- GaAs, -1.5% uniaxial strain along [110], other dimensions held: GFN1-xTB (tight binding) energy relative to the unstrained cell 1.761 meV/atom, uniaxial stress, positive in tension -1.558 GPa
- rock-salt LiCl in Fm-3m: GW (G₀W₀@PBE) computed band gap 9.08 eV; vs experimental value: optical gap = 8.6 eV (lowest absorption peak)
- zinc blende ZnO, +3% biaxial strain in the (111) plane: RPBE energy relative to the unstrained cell 15.07 meV/atom, mean in-plane stress, positive in tension 6.259 GPa
- K4H3F in Pm-3m: PBEsol mean electronic relative permittivity 2.621, long-wavelength refractive index (mean over directions) 1.619, birefringence (extraordinary less ordinary index) 0.000
- Heusler AlNi2Zr: PBEsol (remark: without LO-TO splitting) highest zone-center phonon frequency 289 cm-1
- MoW2RuC4 in Pmm2: PBE volume 10.3 Å³/atom
- α-Sn in Fd-3m, +2.4% biaxial strain in the (111) plane: PBE computed band gap 0.00 eV; vs experimental value: unstrained Sn (Fd-3m): band gap = 0 eV (at an unstated temperature)
- diamond (C), +0.8% biaxial strain in the (001) plane: PET-OMAD-S (machine-learned potential) volume 5.7 Å³/atom; vs experimental value: unstrained C (Fd-3m): volume = 5.67 Å³/atom (diffraction)
- LiI in Fm-3m: rev-vdW-DF2 volume 27.1 Å³/atom; vs experimental value: volume = 27.00 Å³/atom (diffraction)
- TiNiSb in F-43m: LDA formation energy -0.58 eV/atom
- K4HCl3 in Pm-3m: PBEsol density 1.891 g/cm³, mean distance to the nearest neighbour 3.071 Å, lattice constant a 6.141 Å, mean distance from Cl to its 6 nearest neighbours 3.071 Å, mean distance from H to its 6 nearest neighbours 3.071 Å
- rock salt SrO in Fm-3m, at 12 GPa: PBEsol shear modulus (Hill average) 71.98 GPa, Young's modulus (Hill average) 185.4 GPa, elastic constant C11 302.6 GPa, elastic constant C12 67.64 GPa, elastic constant C44 51.28 GPa; vs experimental value: SrO (Fm-3m) at ambient pressure: Young's modulus = 142.3 GPa (300 K, Hill average of single-crystal elastic constants), C11 = 170 GPa (298 K), C44 = 56 GPa; SrO (NaCl type, Fm-3m) at ambient pressure: C12 = 45 GPa (single crystal, 298 K); SrO (cubic, Fm-3m) at ambient pressure: shear modulus = 59 GPa (293 K, polycrystal average from single-crystal data)